| Formula | Symmetry | Case | Theory | Remark | Highest optical phonon frequency at Γ [cm^-1] | experimental value |
|---|---|---|---|---|---|---|
| IrSi | Pm-3m | - | PW91 | without LO-TO splitting | 164 | - |
| ZrSiC2 | P63mc | - | PBEsol | without LO-TO splitting | 822 | - |
| Ga2AsCl | Pmn21 | - | r2SCAN | without LO-TO splitting | 304 | - |
| AgCoO2 | R-3m | +1.5% strain applied along the [0001] axis | PBE+U | without LO-TO splitting | 629 | - |
| Ag4SSe | Amm2 | - | PBE | without LO-TO splitting | 295 | - |
| Sc2Ga2As3N | I4/mmm | - | PBEsol | without LO-TO splitting | 613 | - |
| Se | P3121 | +1.5% biaxial strain in the (0001) plane | PET-OMat-S+D3(BJ) (machine-learned potential) | without LO-TO splitting | 210 | unstrained Se (trigonal, P3121): highest zone-centre phonon 233 cm⁻¹ (vibrational spectroscopy) |
| RhNiAl2 | P4/mmm | biaxially strained by -3.6% in the (001) plane | PET-OMat-S (machine-learned potential) | without LO-TO splitting | 362 | - |